First-principles data

| crystal | space group | case | theory | remark | result | experimental value |
|---|---|---|---|---|---|---|
| ordered In0.5Al0.5N | P-6m2 | at p = 8 GPa | SCAN | - | hole effective mass (harmonic mean over directions) 0.589 m0 | - |
| CdI2-type PtSe2 | - | uniaxially strained by -3% along [1-100] | LDA (VWN) | - | density of states N(E) averaged over approximately EF ± 0.2 eV 0.255 states/eV per atom | - |
| Zr2CIn MAX phase | P63/mmc | - | PBEsol | - | density 7.166 g/cc; mean nearest-neighbour (NN) spacing 2.500 angstrom; unit-cell edge length a 3.330 angstrom; length of lattice vector c 14.93 angstrom; average distance from the In site to its 12 nearest neighbors 3.242 angstrom | density 7.1 g/cm³, a = 3.34, c = 14.91 Å (MAX phase) |
| HfTeF2 | P4/mmm | (001) biaxial strain, ε = -2% | TPSS | - | elastic strain energy 16.38 meV/atom; average in-plane stress (σxx + σyy)/2 (tensile > 0) -5.173 GPa | - |
| Ag3CdNiSe4 | P-43m | - | PET-OMat-S (machine-learned potential) | without LO-TO splitting | highest phonon wavenumber at q = 0 (without LO–TO splitting) 166 1/cm | - |
| chalcopyrite CdSiAs2 | - | (001) biaxial strain, ε = +3% | PBE | - | unit-cell edge length a 6.159 angstrom; length of lattice vector c 10.68 angstrom; density 4.761 g/cc; mean nearest-neighbour (NN) spacing 2.485 angstrom; shortest center-to-vertex distance in the As coordination polyhedron 2.408 angstrom; longest As bond length in the first coordination shell 2.717 angstrom | unstrained CdSiAs2 (chalcopyrite, I-42d): a = 5.884, c = 10.882 Å (298 K), density 5.117 g/cm³ (X-ray) |
| Hf3S4Se2 | - | sheet, +1.5% equibiaxial in-plane strain | PBE | doubtful | me* 0.44 m0 | - |
| WMoN2 | P3m1 | +3.6% uniaxial strain along [11-20] | PET-OMAD-S (machine-learned potential) | - | average volume per atom 10 Å^3/atom | - |
| MnNiF4 | Cmmm | - | PET-OMat-S (machine-learned potential) | without LO-TO splitting | highest phonon wavenumber at q = 0 (without LO–TO splitting) 483 1/cm | - |
| M'-YTaO4 | P2/c | - | LDA | doubtful: it includes the strain energy of another functional's geometry | total energy with respect to the P-4m2 structure -190.7 meV/atom | - |
| MoSi2-type Au2Al | - | at p = 16 GPa | SevenNet-0 (machine-learned potential) | - | average volume per atom 15 Å^3/atom | - |
| ZrNb2N3 | Immm | - | PBE | - | average volume per atom 11 Å^3/atom | - |
| ordered Sn0.125Si0.875C | R3m | uniaxially strained by -0.5% along [0001] | PBE | - | unit-cell edge length a 3.160 angstrom; length of lattice vector c 61.85 angstrom; density 3.831 g/cc; mean nearest-neighbour (NN) spacing 1.895 angstrom; shortest center-to-vertex distance in the Si coordination polyhedron 1.842 angstrom; longest Si bond length in the first coordination shell 1.926 angstrom | - |
| HgGaTe2 | P-6m2 | - | r2SCAN+D3(BJ) | - | density of states N(E) averaged over approximately EF ± 0.2 eV 0.130 states/eV per atom | - |
| ReMoO6 | P6/mmm | (10-10) biaxial strain, ε = +3% | PBE | - | calculated Eg 0.0 eV | - |
| Cu3Au-type TiZn3 | - | - | r2SCAN | - | average volume per atom 15 Å^3/atom | volume 15.20 Å³/atom (diffraction) |
| ordered Ge0.75Si0.25 | C2/m | uniaxially strained by +1% along [001] | r2SCAN | - | average volume per atom 22 Å^3/atom | - |
| AlP | P-6m2 | - | GFN1-xTB (tight binding) | - | average volume per atom 18 Å^3/atom | - |
| CdZn2O3 | P6_3mc | uniaxially strained by +1.6% along [0001] | PET-OMAD-S (machine-learned potential) | - | minimum optical phonon frequency ω_min at the Γ point (imaginary modes negative) 29.19 1/cm | - |
| ZrPtS2Se2 | - | sheet | HSE06@PBE | doubtful | E_vac − E_VBM 6.3 eV | - |
| SnSSe | - | sheet | LDA | doubtful | E_vac − E_VBM 6.2 eV | - |
| YHf2Zr | Pmm2 | uniaxially strained by +1.2% along [001] | PW91 | - | density of states N(E) averaged over approximately EF ± 0.2 eV 0.832 states/eV per atom; mean magnitude of the group velocity on the Fermi surface 2.812 10⁵ m/s | - |
| Na3SbS4 | I-43m | +6.75% shear strain between [001] and [110] | PBEsol | - | static dielectric constant 13 | - |
| TiZr2N3 | P-3m1 | - | PBE | - | formation energy -1.7 eV/atom | - |
| SrV2C2 | P4mm | no spin | PBEsol | doubtful: it includes the strain energy of another functional's geometry | energy difference E − EFM (reference initialized as FM) 0.98 meV per V atom | - |
| A15 Mo3Ga | - | - | LDA (VWN) | - | calculated Eg 0.0 eV | band gap 0 eV (a metal, no gap) |
| YScO3 | P2/m | - | PBE | - | formation energy -3.5 eV/atom | - |
| Cs4Rb2Fe2O5 | C2/m | - | PBE+U | - | average volume per atom 26 Å^3/atom | - |
| LaPd2Ge2 | I4/mmm | - | LAK | - | density of states N(E) averaged over approximately EF ± 0.2 eV 0.493 states/eV per atom | - |
| ScTaFe4 | P-6m2 | ferromagnetic | r2SCAN | - | density of states N(E) averaged over approximately EF ± 0.4 eV 0.499 states/eV per atom; degree of spin polarisation around EF 17.47 %; maximum atom-resolved spin moment 2.563 μ_B | ScTaFe4 (alloy, P63/mmc): ordered moment 0.38 μB (for Fe, 1.5 K, neutron powder diffraction) |
| SrIn2P2 | P63/mmc | +1.5% uniaxial strain along [0001] | HSE06@PBE | - | calculated Eg 1.1 eV | - |
| WCo3PtNi3 | P-4m2 | - | PBEsol | - | unit-cell edge length a 3.573 angstrom; length of lattice vector c 7.191 angstrom; density 13.24 g/cc; mean nearest-neighbour (NN) spacing 2.506 angstrom | - |